Computed values

compound; space group; case; functional; remark; result; measured
Ga3Te4; Fd-3m; -; r²SCAN; -; volume 29 Å³/atom; -
InPS4; I-4; -1% biaxial strain in the (001) plane; DFT-LDA; -; volume 22 Å³/atom; unstrained InPS4 (I-4): volume 23.87 Å³/atom (diffraction)
Si4Ta3Zr; Pmm2; -; DFT-LDA; -; volume 16 Å³/atom; -
Pb6Se7Sn; I4/mmm; -; MACE-MPA-0 (machine-learned potential); -; lowest optical phonon at the zone centre (negative if imaginary) -58.16 cm⁻¹; -
SnGeSi2O8; P3; -; r²SCAN; -; "lattice constant a 5.192 Å; lattice constant c 9.152 Å; density 2.918 g/cm³; mean distance to the nearest neighbour 1.648 Å"; -
thortveitite-type magnesium diarsenate; C2/m; -; PBE0@PBE; -; calculated smallest direct gap 5.688 eV; -
Bi2FeO6Ru; R3; under uniaxial strain of +1.6% in the [0001] direction, other dimensions fixed; CHGNet 0.3.0 (machine-learned potential); -; "energy relative to the unstrained cell 0.693 meV/atom; uniaxial stress, positive in tension 1.038 GPa"; -
ordered In0.5Al0.5Sb; P3m1; -; PET-MAD-S 1.6 (machine-learned potential); without LO-TO splitting; highest zone-center phonon frequency 310 cm-1; -
trigonal elemental selenium; -; -; HSE; -; calculated band gap 1.6 eV; band gap 1.79 eV
ordered In0.5Al0.5GaO3; R3; -; GGA-PBEsol; -; volume 10 Å³/atom; -
frankdicksonite (barium difluoride); -; -; GW (G0W0@PBE); -; calculated smallest direct gap 9.538 eV; smallest direct gap 11.0 eV (far-UV reflectance)
AlN3ScY; P3m1; -; GW (G0W0@LDA); -; calculated band gap 1.2 eV; -
AlB2-type hafnium diboride; P6/mmm; -; PW91; without LO-TO splitting; highest zone-center phonon frequency 805 cm-1; -
ordered Ga0.8Al0.2Bi; I-4; -; PET-MAD-S 1.6 (machine-learned potential); -; volume 32 Å³/atom; -
NaCl-type caesium fluoride; -; -; PBE+SOC; -; "shear modulus (Hill average) 11.85 GPa; Young's modulus (Hill average) 30.62 GPa; elastic constant C11 46.30 GPa; elastic constant C12 13.71 GPa; elastic constant C44 9.55 GPa"; shear modulus 9.61 GPa (NaCl structure, polycrystal, 298 K, Voigt-Reuss-Hill average of single-crystal constants, from single-crystal elastic constants), Young's modulus 25.41 GPa (NaCl structure, polycrystal, 298 K, Voigt-Reuss-Hill average of single-crystal constants, from single-crystal elastic constants), C11 44.06 GPa (NaCl structure), C12 13.8 GPa (NaCl structure), C44 8 GPa (rocksalt, 298 K, room-temperature data)
TaTi; Cmmm; under uniaxial strain of +2.4% in the [100] direction, other dimensions fixed; GGA-PBE; -; "mean distance to the nearest neighbour 2.864 Å; shortest distance from Ta to its first shell of neighbours 2.864 Å; longest distance from Ta to its first shell of neighbours 2.865 Å"; -